Computed values

Ag3PTe4 (P-43m, no. 215) | DFT (PBEsol) (remark: without LO-TO splitting) | highest phonon wavenumber at q = 0 (without LO–TO splitting) 264 cm^-1
MgCu2O3 (Cmmm, no. 65) | DFT (PBEsol) | unit-cell edge length a 3.876 Å | unit-cell parameter b 10.87 Å | c-axis lattice parameter 2.925 Å | theoretical density 5.375 g/cm3 | avg. NN distance rNN 1.932 Å
HgMg4SSe4 (R3m, no. 160) | r2SCAN meta-GGA | atomic volume 26.1 Å^3/atom
Heusler TiFe2Si | HSE06 hybrid DFT | calculated band gap 1.96 eV [experiment: TiFe2Si (full Heusler L2_1, Fm-3m): band gap = 0.4 eV (film, 300 K, optical absorption)]
Ag3NbS3Se (R3m) | PET-OMat-S (machine-learned potential) | atomic volume 28.5 Å^3/atom
YbNiIn2 (Cmcm, no. 63), -2% uniaxial strain along [010] | DFT (PBEsol) | density of states N(E) averaged over approximately EF ± 0.2 eV 2.097 states/eV per atom | E_strain 1.781 meV/atom | uniaxial tensile stress (negative in compression) -1.651 GPa
Y4AuZn (P4/mmm, no. 123) | HSE06 hybrid DFT (remark: doubtful: it includes the strain energy of another functional's geometry) | E_f -0.39 eV per atom
LiPt4PdSb (P4/mmm) | PBEsol+DMFT | largest local d moment surviving at long times in the paramagnet 0.044 μ_B | highest instantaneous on-site magnetic moment of the d electrons 0.724 μ_B | quasiparticle mass enhancement 1.015